[PBEsol] Pd2InF8 (space group C2/m), -0.5% uniaxial strain along [010]: DOS within ~0.4 eV of E_F = 0.251 states/eV per atom, energy difference ΔE with respect to the unstrained lattice = 0.330 meV atom⁻¹, uniaxial tensile stress (negative in compression) = -0.473 GPa
[r2SCAN+D4] Cu3AsSe4 (space group #215): DOS within ~0.4 eV of E_F = 0.419 states/eV per atom
[HISS] TiRh2Si (space group #69): DOS within ~0.4 eV of E_F = 0.129 states/eV per atom
[r2SCAN] pyrochlore Lu2V2O7 (space group Fd-3m), -2.4% uniaxial strain along [110]: DOS within ~0.4 eV of E_F = 0.208 states/eV per atom, spin polarization near the Fermi level = 99.96 %, largest local magnetic moment (spin contribution) = 0.881 Bohr magnetons, energy difference ΔE with respect to the unstrained lattice = 5.143 meV atom⁻¹, uniaxial tensile stress (negative in compression) = -6.364 GPa [measured: unstrained Lu2V2O7 (Fd-3m): ordered moment 0.95 μB (powder, for V, 5 K, SQUID saturation moment per V)]
[HSE06] CaMgAu2 (space group #123): DOS within ~0.4 eV of E_F = 0.335 states/eV per atom
[LDA] ordered Ti3Te1.5Se0.5 (space group #38): DOS within ~0.4 eV of E_F = 0.836 states/eV per atom
[PBEsol] FeCo5Te6 (space group #148): DOS within ~0.4 eV of E_F = 0.889 states/eV per atom, G_H = 62.00 GPa, VRH-averaged elastic modulus E = 161.7 GPa, max. Γ phonon freq. (computed cell) = 245.9 cm-1, mixing energy relative to CoTe and FeTe in the P63/mmc structure = 3.754 meV atom⁻¹, VRH Poisson's ratio = 0.304
[HSE06] Y4ZrNbZn6 (space group C2/m): DOS within ~0.4 eV of E_F = 0.584 states/eV per atom